NiAs-type TiTe (P63/mmc): calculated and measured properties

Lattice constant c. In the lab it is 6.39 Å (diffraction). Calculations give 7.275 Å with GGA-PBE, 7.177 Å with r2SCAN meta-GGA and 7.226 Å with GGA-PBEsol.

Volume. Measurements give 20.34 Å³/atom (diffraction). Calculations give 20.38 Å³/atom with GGA-PBEsol, 20.48 Å³/atom with PET-OMAD-S (machine-learned potential), 21.34 Å³/atom with r2SCAN meta-GGA, 21.35 Å³/atom with GGA-PBE, 20.98 Å³/atom with r2SCAN+D3(BJ)-ATM, 21.54 Å³/atom with optB88-vdW, 19.67 Å³/atom with N12, 20.23 Å³/atom with DFT-LDA, 21.42 Å³/atom with PET-OMat-S (machine-learned potential), 20.62 Å³/atom with HSE06 hybrid DFT, 21.48 Å³/atom with MACE-MPA-0 (machine-learned potential), 20.81 Å³/atom with OFR2, 21.53 Å³/atom with SevenNet-0 (machine-learned potential) and 20.99 Å³/atom with optB86b-vdW.

Lattice constant a. Measurements give 3.842 Å (hexagonal), 3.86 Å (NiAs type), 3.834 Å (diffraction) and 3.83 Å (NiAs type (B8)). Calculations give 3.706 Å with r2SCAN meta-GGA, 3.61 Å with GGA-PBEsol and 3.672 Å with GGA-PBE.